## SiO2 in No. 152, (0001) in-plane biaxial strain of +1.2%
non-SCC DFTB (tight binding) results
volume: 12.6 Å3/atom
expt.: unstrained SiO2 (P3221): volume 13.03 Å³/atom (diffraction)

## Nb2MoCN2 in P3m1
DFT (PBEsol) results
volume: 10.5 Å3/atom